Simulation summary

CoNi4Si10 (I4/m), at 5 GPa by SevenNet-l3i5 (machine-learned potential) → atomic volume 12.8 Å^3/atom
monoclinic Ce3ZrO8 (C2/m), at 10 GPa by DFT-PBEsol → atomic volume 12.0 Å^3/atom
8H-SiC (P6_3mc), initially P63mc, polymorph 1 by Tersoff (force field) → atomic volume 9.8 Å^3/atom; vs measured: volume = 10.34 Å³/atom (8-layer polytype, diffraction)
rock-salt InAs (Fm-3m), [110] axis strained uniaxially by +1.6% by GFN1-xTB (tight binding) → atomic volume 19.5 Å^3/atom; vs measured: unstrained InAs (F-43m): volume = 27.79 Å³/atom (diffraction)
VWO5 (I4mm) by DFT-r2SCAN → atomic volume 16.4 Å^3/atom
orthorhombic Fe2PtPd2Ni3 (Pmm2) by DFT-r2SCAN → atomic volume 12.8 Å^3/atom
K2PtI6 (Fm-3m) by DFT-PBEsol → atomic volume 37.5 Å^3/atom; vs measured: K2PtI6 (P4/mnc): volume = 37.90 Å³/atom (diffraction)
cubic Bi2RuAlO6 (Fm-3m), at 8 GPa by DFT-PBEsol → atomic volume 11.0 Å^3/atom
orthorhombic Ba2PbP2 (Cmc2_1) by DFT-PBEsol → atomic volume 31.2 Å^3/atom
CuInCl4 (P2/m) by r2SCAN+D4 → atomic volume 23.0 Å^3/atom
Bi3Ta2N3O4 (I-4m2) by MACE-MPA-0 (machine-learned potential) → atomic volume 14.0 Å^3/atom
rutile SnO2 (P42/mnm), +3% biaxial strain in the (001) plane by DFT-PBEsol → atomic volume 12.7 Å^3/atom; vs measured: unstrained SnO2 (P42/mnm): volume = 11.92 Å³/atom (diffraction)
bcc Mo by DFT (LDA) → atomic volume 15.0 Å^3/atom; vs measured: volume = 15.59 Å³/atom (diffraction)
trigonal In2GaAs3 (P3m1) by PBE+D3(BJ) → atomic volume 26.9 Å^3/atom
orthorhombic MgFeF4 (Cmmm), [001] axis strained uniaxially by -0.75% by PET-OMat-S (machine-learned potential) → atomic volume 12.0 Å^3/atom
monoclinic GeSi2O6 (C2), [100] axis strained uniaxially by -2% by PET-MAD-S 1.6 (machine-learned potential) → atomic volume 12.8 Å^3/atom
AgGaSn (I4mm) by DFT-PBEsol → atomic volume 20.0 Å^3/atom
tetragonal SrZrO3 (P4mm) by DFT-r2SCAN → atomic volume 14.3 Å^3/atom; vs measured: SrZrO3 (Pnma): volume = 13.79 Å³/atom (diffraction)
tetragonal PbHgSSe (P4/mmm) by DFT-r2SCAN → atomic volume 25.3 Å^3/atom
hexagonal PrCu3C2 (P6/mmm) by PET-OMat-S (machine-learned potential) → atomic volume 12.2 Å^3/atom
hexagonal TaNb2N3 (P-6m2) by DFT-r2SCAN → atomic volume 10.8 Å^3/atom
rhombohedral Sr2LaRuO6 (R-3) by DFT-r2SCAN → atomic volume 14.8 Å^3/atom
tetragonal SnGe4Te5 (I4/mmm), at 6 GPa by DFT-PBEsol → atomic volume 25.5 Å^3/atom
trigonal SnHg2SeTe2 (P3m1) by rev-vdW-DF2 → atomic volume 27.8 Å^3/atom
β-PbO2 (P4_2/mnm), [001] axis strained uniaxially by -3% by DFT-PBEsol → atomic volume 14.0 Å^3/atom; vs measured: unstrained PbO2 (P42/mnm): volume = 13.88 Å³/atom (diffraction)
InCuO (Cmme) by DFT-PBE (remark: doubtful: it relaxed to a cell whose proportions differ from the given one's by over 8%) → atomic volume 18.7 Å^3/atom
trigonal Ga3Al3As5Sb (P3m1) by DFT-PBEsol → atomic volume 23.7 Å^3/atom
In5GaN4As2 (P31m) by DFT-r2SCAN → atomic volume 18.4 Å^3/atom
TiCrN2 (P4/mmm) by MACE-MPA-0 (machine-learned potential) → atomic volume 8.8 Å^3/atom
rutile MgF2, relaxed from the Pnnm structure by DFT (LDA) → atomic volume 10.4 Å^3/atom; vs measured: volume = 10.88 Å³/atom (diffraction)
orthorhombic Ta2O5 (Pbam) by SevenNet-l3i5 (machine-learned potential) → atomic volume 18.1 Å^3/atom; vs measured: Ta2O5 (Pmmm): volume = 12.73 Å³/atom (diffraction)
orthorhombic HfZrO4 (Pmmn) by MACE-MPA-0 (machine-learned potential) → atomic volume 11.5 Å^3/atom